Computed values

| compound | space group | system | functional | remark | result | experiment |
|---|---|---|---|---|---|---|
| ordered Hf0.75Ti0.25C | P-1 | - | r2SCAN | - | mean density of states in a window of roughly ±0.4 eV centred on EF 0.130 states/eV per atom | - |
| Cd2MgO3(11-20) surface | P3m1 | 7.0 Å film | HSE06 | - | valence band maximum below the vacuum level 6.46 eV | - |
| BrCl5K6 | P2/m | - | PBE | - | lattice parameter a 7.886 Å; cell length b 4.551 Å; unit-cell edge length c 11.15 Å | - |
| D022 Al3V | - | In-for-Al substitution (In_Al) (site 1 of 2), 1 in 27 | PBE | - | mean density of states in a window of roughly ±0.4 eV centred on EF 0.304 states/eV per atom | - |
| Ga2S2Te | I41md | neutral Li at an interstitial site (Li_i), 30-atom cell, from the pure elements | LAK | doubtful: it includes the strain energy of another functional's geometry | formation enthalpy -0.11 eV | - |
| CoCuSi2 | - | (010) film, about 11 Å thick (on the ordered crystal's own axes), with Au for the outermost Cu | PBEsol | - | mean density of states in a window of roughly ±0.2 eV centred on EF 0.532 states/eV per atom | - |
| AlAs2Ga6InP6 | P1 | - | GFN1-xTB (tight binding) | - | mixing enthalpy with respect to Cm Ga3AlP3As and Cm Ga3InP3As -15.59 meV per atom | - |
| Cs2Se3Sn | C2/m | Sr-for-Cs substitution (Sr_Cs) (7-fold site), 25% Sr | rSCAN | - | net spin magnetic moment per cell 1 μB; largest local magnetic moment (spin contribution) 0.215 μB | - |
| hexagonal graphite (C) | - | isolated sheet, 1 layer | LDA | doubtful | workfunction 4.45 eV | C (graphene, P63/mmc): work function = 4.39 eV (monolayer, threshold X-PEEM) |
| P2Te6TiV | C2 | isolated sheet, 1 layer | rVV10 | - | net spin moment 0.31 Bohr magnetons per atom | - |
| ordered SnS1.5Se0.5 | R-3m | Bi-for-Se substitution (Bi_Se), 1 in 4 | PBEsol+D3(BJ) | doubtful | net spin magnetic moment per cell 0.332 μB; largest local magnetic moment (spin contribution) 0.089 μB | - |
| Ag3AlCu2 | P2/m | - | PBE | - | mean density of states in a window of roughly ±0.4 eV centred on EF 0.296 states/eV per atom | - |